Crystal & Symmetry & System & Theory & Remark & Calculated band gap [eV] & expt. \\
\hline
C$_2$CdF$_6$O$_6$S$_2$ & R$\bar{3}$, rhombohedral & - & HSE06+D3 & - & 7.17 & - \\
RuSeTe & P2$_1$3, cubic & - & HSE06 & - & 1.20 & - \\
Bi$_2$CaMg$_2$ & P$\bar{3}$m1, trigonal & - & HSE06 & - & 1.13 & - \\
C$_4$K$_2$N$_4$Pt & Pccn, orthorhombic & - & DD-r²SCANH with spin-orbit coupling & - & 3.99 & - \\
Hf7TiO16 & Fm-3m & - & r²SCAN0 & - & 4.53 & - \\
AgGaS$_3$Zn & Cm, monoclinic & - & DD-RSH-CAM with spin-orbit coupling & - & 2.44 & - \\
Ga$_2$SrTe$_4$ & Cccm, orthorhombic & start: r²SCAN & GW (G0W0 from r²SCAN) & - & 1.53 & Ga2SrTe4 (I4/mcm): band gap = 0.93 eV (powder, 295 K, diffuse reflectance) \\
KBS2 & R-3c & - & HSE06 & - & 3.72 & - \\
As$_5$Ca$_2$Rb & Cmc2$_1$, orthorhombic & - & HSE06 & - & 1.09 & - \\
ordered CdSe$_{0.75}$S$_{0.25}$ & Pmn2$_1$, orthorhombic & - & r²SCAN+rVV10 & - & 1.20 & - \\
CdHg$_2$S$_2$Se & Imm2, orthorhombic & - & HSE06 & - & 0.72 & - \\
Ba$_3$O$_5$V & I4/mcm, tetragonal & - & HSE06 & - & 2.50 & - \\
GeS$_2$Sc$_4$ & Cmcm, orthorhombic & - & r²SCAN+rVV10 & - & 0.00 & - \\
scheelite-type GdLiMo$_2$O$_8$ & I$\bar{4}$, tetragonal & - & HSE06 & - & 4.66 & - \\
ordered ZnTe$_{0.8}$S$_{0.2}$ & Imm2, orthorhombic & - & DD-r²SCANH with spin-orbit coupling & - & 2.08 & - \\
MgSnSb2 & I-42d & - & DD-r²SCANH with spin-orbit coupling & - & 0.90 & - \\
Pb7ZnTi8O24 & Pm & - & B3LYP & - & 3.77 & - \\
Ge$_{15}$O$_{48}$Sr$_{16}$Ti & Fm$\bar{3}$m, cubic & no spin & r²SCANh & - & 2.43 & - \\
GaLa$_3$Se$_6$ & Cmc2$_1$, orthorhombic & - & r2SCAN & - & 2.10 & - \\
KNdO$_8$W$_2$ & C2/m, monoclinic & - & DD-r²SCANH & 4f levels left out & 6.29 & - \\
CuLa$_{16}$O$_{16}$S$_8$Se$_3$ & Cm, monoclinic & - & r2SCAN & - & 0.61 & - \\
ordered Mg$_{0.4}$Cd$_{0.2}$Zn$_{0.4}$Se & Imm2, orthorhombic & - & DD-RSH-CAM with spin-orbit coupling & - & 3.10 & - \\
Mg4ZnSe5 & R3m & - & HSE06 & - & 3.05 & - \\
Li6TeO6 & R-3 & - & HSE06 & - & 5.51 & - \\